Simulation summary

Compound	Symmetry	System	Theory	Remark	Theoretical band gap [eV]	measured
Er8WMo7O24	P21/c	-	r²SCAN+U	4f levels left out	2.88	-
MgBaTe2	I-42d, no. 122	-	HSE	-	2.38	-
AuAg32Li7F40	P4, no. 75	-	HSE	-	0.00	-
ordered W0.5Mo0.5O3	Pc, no. 7	-	r²SCAN	-	2.19	-
Mg2ZnO3	P4/mmm	-	DD-r²SCANH with spin-orbit coupling	-	5.49	-
W6OsTiBa16O40	Cm, no. 8	-	HSE	-	1.85	-
double perovskite WCa3O6	-	start: r²SCAN	GW (G0W0 from r²SCAN)	-	5.29	band gap = 3.6 eV (powder, diffuse reflectance)
α-Ti4Bi2O11	-	-	HSE	-	3.60	optical gap = 3.24 eV (monoclinic, powder, UV-Vis diffuse reflectance)